Computed values

Ag2 Ge1 O3 in Cmc2₁, orthorhombic
functional: DFT (r2SCAN)
net magnetic moment μ: 0.00 μ_B/atom

Ge5 Ni3 Pr2 in Ibam, orthorhombic
functional: DFT (r2SCAN)
remark: 4f moments left out
net magnetic moment μ: 0.00 μ_B/atom

InGa3O6 in P-1
functional: r²SCAN+rVV10
net magnetic moment μ: 0.00 μ_B/atom

F4 Hg3 Se1 in Cc, monoclinic
functional: r²SCAN+rVV10
net magnetic moment μ: 0.00 μ_B/atom

Bi2 Sb2 Sr5 in Cmce, orthorhombic
functional: DFT (r2SCAN)
net magnetic moment μ: 0.00 μ_B/atom

Al1 H4 Na1 in I4₁/a, tetragonal
functional: optB86b-vdW
net magnetic moment μ: 0.00 μ_B/atom

vacancy-ordered double perovskite Rb₂PtCl₆
functional: hybrid DFT (HSE06)
net magnetic moment μ: 0.00 μ_B/atom

chalcopyrite ZnGeSb₂ in I4̄2d, tetragonal
functional: HSEsol
net magnetic moment μ: 0.00 μ_B/atom

Ag1 Zn3 in P6̄m2, hexagonal
functional: DFT (r2SCAN)
net magnetic moment μ: 0.00 μ_B/atom

Pr4GaGe3 in Pmm2
functional: r²SCAN+rVV10
remark: 4f moments left out; the magnetic order is undecided
net magnetic moment μ: 0.00 μ_B/atom

Fe4 Rh1 Si1 in P4/mmm, tetragonal
functional: DFT (r2SCAN)
net magnetic moment μ: 0.00 μ_B/atom

Ba3 Mn1 Nb2 O9 in P3̄m1, trigonal
functional: DFT (r2SCAN)
net magnetic moment μ: 0.00 μ_B/atom
measured: saturation moment per atom = 0.3267 μB (polycrystal, in a saturating field, 1.5 K, dc magnetization up to 35 T)

Ge5Te6 in R-3m
functional: r²SCAN+D4
net magnetic moment μ: 0.00 μ_B/atom

Co1 F6 Li1 Ni1 in P4₂nm, tetragonal
functional: r²SCAN+U
net magnetic moment μ: 0.00 μ_B/atom

Mn1 O12 Sb4 in P2, monoclinic
functional: r²SCAN+U
remark: the magnetic order is undecided
net magnetic moment μ: 0.18 μ_B/atom

Pt2 Sn3 in P6₃/mmc, hexagonal
functional: DFT (r2SCAN)
net magnetic moment μ: 0.00 μ_B/atom

L21 YCu₂In
functional: DFT (r2SCAN)
net magnetic moment μ: 0.00 μ_B/atom

Ir1 La1 O3 in Pnma, orthorhombic
functional: DFT (r2SCAN)
net magnetic moment μ: 0.00 μ_B/atom

Y3WO7 in Cmcm
functional: r²SCAN+U+rVV10
remark: the magnetic order is undecided
net magnetic moment μ: 0.09 μ_B/atom

beta-pyrochlore RbOs₂O₆
functional: DFT-PBEsol
net magnetic moment μ: 0.00 μ_B/atom

K2 Mg1 Si1 Te4 in I4̄2m, tetragonal
functional: hybrid DFT (HSE06)
net magnetic moment μ: 0.00 μ_B/atom

Bi2 In3 K3 in Cmcm, orthorhombic
functional: DFT (r2SCAN)
net magnetic moment μ: 0.00 μ_B/atom

Hg1 S1 Se1 Zn1 in R3m, rhombohedral
functional: DFT (r2SCAN)
net magnetic moment μ: 0.00 μ_B/atom

L21 Co₂CrGa
functional: DFT (r2SCAN)
net magnetic moment μ: 0.78 μ_B/atom
measured: saturation moment per atom = 0.752 μB (at 4.2 or 5 K)

BN in F-43m
functional: hybrid DFT (HSE06)
net magnetic moment μ: 0.00 μ_B/atom

Ac4 Ge1 Se3 in I4/mmm, tetragonal
functional: DFT (r2SCAN)
net magnetic moment μ: 0.00 μ_B/atom

Bi2 O6 W1 in C2/m, monoclinic
functional: DFT (r2SCAN)
net magnetic moment μ: 0.00 μ_B/atom

Hf3 O8 Sn1 in P2, monoclinic
functional: hybrid DFT (HSE06)
net magnetic moment μ: 0.00 μ_B/atom

N2 Pr1 Zr1 in R3̄m, rhombohedral
functional: DFT (r2SCAN)
remark: 4f moments left out
net magnetic moment μ: 0.00 μ_B/atom

O1 S2 Sb2 in P4/nmm, tetragonal
functional: HSE06+D3
net magnetic moment μ: 0.00 μ_B/atom

Bi2 Re1 Zr6 in P6̄2m, hexagonal
functional: DFT-PBEsol
net magnetic moment μ: 0.00 μ_B/atom

Ca4 La1 Te5 in I4/mmm, tetragonal
functional: r²SCAN+rVV10
net magnetic moment μ: 0.00 μ_B/atom